Q: What does DFT (PBEsol) give for LaTeSe2O (space group P4/nmm)?
A: The softest optical mode frequency at q = 0 (negative if unstable) is 38.11 cm^-1.

Q: What does HSE06+BSE give for monoclinic hafnium oxide ([100], [010] shear strain component = +1.5%)?
A: The real part of the complex refractive index at 589 nm with excitonic effects is 2.219.
Experiment gives HfO2 (monoclinic, P21/c) a refractive index of 2.01 (film, at 550 nm, spectroscopic ellipsometry).

Q: What does DFT (PBEsol) give for IrRh2 (space group Immm)?
A: The average volume per atom is 13.7 Å3/atom.

Q: What does DFT (PBEsol) give for ordered Ga1.5Al0.5AsN (space group Cmm2)?
A: The mean density of states in a window of roughly ±0.2 eV centred on EF is 0.164 states/eV per atom.

Q: What does optB88-vdW give for WRu2Ir (space group Cmcm) (remark: doubtful: it includes the strain energy of another functional's geometry)?
A: The ΔHf is -0.23 eV atom⁻¹.

Task: estimate the DFT (r2SCAN) result for ordered Ga0.5In0.5AlO3 (space group P-3m1).
Answer: average volume per atom 10.2 Å3/atom

Q: What does hybrid DFT (HSE06) give for SrCuBi (space group I41md)?
A: The ΔHf is -0.62 eV atom⁻¹.

Q: What does r2SCAN+D4 give for SrCd2O3 (space group Immm)?
A: The average volume per atom is 14.8 Å3/atom.

Task: estimate the r2SCAN+D3(BJ) result for Ba2AlBiO6 (space group Fm-3m).
Answer: calculated bandgap 0.36 eV

Q: What does DFT (r2SCAN) give for Sc2Co3Al (space group R-3m)?
A: The length of lattice vector a is 5.041 angstrom, the lattice parameter c is 11.41 angstrom, the theoretical density is 5.825 g cm⁻³ and the average nearest-neighbour interatomic distance is 2.523 angstrom.

Task: estimate the HSE06+D3(BJ) result for tin sesquioxide (space group C2/m) (remark: without LO-TO splitting).
Answer: highest Γ-point phonon frequency 701 cm^-1

Task: estimate the SevenNet-l3i5 (machine-learned potential) result for ordered Cd0.5Zn0.5S0.75Te0.25 (space group R3m).
Answer: ΔHf -0.59 eV atom⁻¹

Q: What does PET-MAD-S 1.6 (machine-learned potential) give for ordered PbCdS1.5Se0.5 (space group R-3m) ([1-100], [0001] shear strain component = +1.2%) (remark: without LO-TO splitting)?
A: The highest Γ-point phonon frequency is 256 cm^-1.

Task: estimate the AM05+SOC result for LaPd2Al (space group R-3m).
Answer: calculated bandgap 0.00 eV

Q: What does DFT (r2SCAN) give for ordered Mg0.2Cd0.2Zn0.6S (space group R3m) (biaxially strained by +2% in the (0001) plane, cell otherwise fixed)?
A: The static relative permittivity is 8.8.

Q: What does DFT (PBEsol) give for PtAu2 (space group C2/m)?
A: The average volume per atom is 16.3 Å3/atom.